DFT results

Ti2Pt2SiGe in P-4m2, 2 + 2 superlattice by PBE → energy of formation -0.89 eV per atom
ordered CdSe0.5Te0.5 in #156 by PBE → energy of formation -0.52 eV per atom
NbZrCN in #129, superlattice, 2/2 stacking by LDA (remark: doubtful: it includes the strain energy of another functional's geometry) → energy of formation -1.41 eV per atom
L10 FeNi in #123 by RPBE (remark: doubtful: it includes the strain energy of another functional's geometry) → energy of formation -0.07 eV per atom
WSiC2 in #186 by vdW-DF-cx (remark: doubtful: it includes the strain energy of another functional's geometry) → energy of formation 0.33 eV per atom
TiSSe, sheet by PET-MAD-S 1.6 (machine-learned potential) (remark: doubtful: it includes the strain energy of another functional's geometry) → energy of formation -1.39 eV per atom
tetragonal WSi2 by r2SCAN+D3(BJ) → energy of formation -0.38 eV per atom [experimental value: formation enthalpy -91.8 kJ/mol]
AlPtHf2 in #47 by MACE-MPA-0 (machine-learned potential) → energy of formation -0.65 eV per atom
MoSiC2 in #186 by LDA → energy of formation 0.29 eV per atom
LiRbSe in #129 by PBEsol → energy of formation -1.20 eV per atom
TaYO4 in #119 by PBE (remark: doubtful: it includes the strain energy of another functional's geometry) → energy of formation -3.24 eV per atom [experimental value: TaYO4 (M' monoclinic, P2/c): formation enthalpy -2067 kJ/mol (powder, 298 K, oxide melt solution calorimetry with literature oxide enthalpies)]
Zr2CN in P-6m2 by PBE (remark: doubtful: it includes the strain energy of another functional's geometry) → energy of formation -1.33 eV per atom